Crystal  Symmetry  Case  experimental value  Functional  Remark  Result
Pb2SSe  R-3m  -  -  PET-OMat-S (machine-learned potential)  -  average volume per atom 28.5 Å³ per atom
CoCuC2  Amm2  at 4.5 GPa  -  GGA-PBE  doubtful: the run may have ended in a false, metastable or unconverged electronic or spin state  longest C bond length in the first coordination shell 1.468 Å; ΔV/V0 -4.624 %
GeSi2N4  Cc  -  -  mBJ  -  electron effective mass m* 0.43 mₑ
ordered InP₀.₅As₀.₅  P4̄m2, tetragonal  at 2 GPa  -  rSCAN  -  softest optical mode frequency at q = 0 (negative if unstable) 51.05 cm-1
Ga5AlP6  P3m1  +1% biaxial strain in the (0001) plane  -  GGA-PBE  -  lattice constant a 3.922 Å; c-axis lattice parameter 19.12 Å; crystallographic density Dx 3.662 g/cm3; average nearest-neighbor distance 2.396 Å; smallest first-neighbour distance of gallium 2.395 Å; longest Ga bond length in the first coordination shell 2.401 Å
niobium phosphide  I4₁md, tetragonal  -2% biaxial strain in the (001) plane  -  GGA-PBE  -  perpendicular strain ε⊥ along the (001) normal 2.052 %
Pb₂ZrHfO₆  P4mm, tetragonal  -  -  BLYP  -  calculated Eg^dir 2.748 eV
Sr6SnPbO2  I4/mmm  -  -  GGA-PBE  -  lattice constant a 7.326 Å; c-axis lattice parameter 10.38 Å; crystallographic density Dx 5.266 g/cm3; average nearest-neighbor distance 2.806 Å
AgCo  P-6m2  -  -  GGA-PBE  -  electronic DOS in a window of about ±0.2 eV centered on the Fermi energy 1.015 states/eV per atom; average Fermi velocity 3.311 10⁵ m/s; spin polarisation near the Fermi level -70.50 %; largest atomic spin magnetic moment 1.814 Bohr magnetons
Li₂CuTeS₃I  Cm, monoclinic  -  -  GGA-PBE  -  crystallographic density Dx 3.661 g/cm3; average nearest-neighbor distance 2.420 Å; lattice constant a 8.778 Å; unit cell dimension b 7.605 Å; c-axis lattice parameter 5.831 Å; β (conventional cell) 93.97 deg
MnFeNi₆  P4/mmm, tetragonal  -0.5% biaxial strain in the (001) plane  -  PET-OMat-S (machine-learned potential)  -  average volume per atom 11.1 Å³ per atom
Co3Cu2  Immm  +0.8% uniaxial strain along [100]  -  DFT-LDA  -  average volume per atom 10.4 Å³ per atom
GeSbSe  Pnna, orthorhombic  +1.5% biaxial strain in the (001) plane, other dimensions held  -  PBE+D3(BJ)  -  calculated energy gap 0.75 eV
Rh3Te8  R-3  -2.25% uniaxial strain along [1-100]  -  PET-OMat-S (machine-learned potential)  -  average volume per atom 24.9 Å³ per atom
B1 zinc telluride  -  -  ZnTe (F-43m): volume 28.22 Å³/atom (diffraction)  r²SCAN  -  average volume per atom 23.5 Å³ per atom
Al₃P₂Sb  P3m1, trigonal  -  -  rSCAN  -  calculated energy gap 0.58 eV
CuAu-ordered Ga₀.₅Al₀.₅N  -  -1.5% biaxial strain in the (110) plane  Ga0.5Al0.5N (alloy, P63mc): electronic permittivity 4.4 (film, in the basal plane, infrared ellipsometry)  GGA-PBEsol  -  softest optical mode frequency at q = 0 (negative if unstable) 254.0 cm-1; ε∞ (isotropic average) 5.149; orientationally averaged refractive index in the long-wavelength limit 2.269
SbVO₄  I4₁md, tetragonal  -  -  PBE+U  -  net magnetic moment μ 0.33 μB/atom
In₂Ga₂AlAs₅  R3m, rhombohedral  -  -  GGA-PBEsol  -  average volume per atom 24.9 Å³ per atom
lime (calcium oxide)  -  -  bulk modulus 117 GPa (rock salt, 298 K, adiabatic, pulse ultrasonics)  GGA-PBE  -  bulk modulus K 110 GPa
Ru₂Ni  P3̄m1, trigonal  -  -  MACE-MPA-0 (machine-learned potential)  -  heat of formation 0.14 eV per atom
rubidium hexafluoroplatinate(IV)  P3̄m1, trigonal  +0.75% shear strain between [11-20] and [1-100]  -  r²SCAN  -  εs 5.5
ordered W₀.₅Mo₀.₅N  C2/m, monoclinic  -1% uniaxial strain along [010]  -  GGA-PBE  -  average volume per atom 10.1 Å³ per atom
Ge2As2Te5  P-3m1  at 0.5 GPa  -  rev-vdW-DF2  -  calculated energy gap 0.27 eV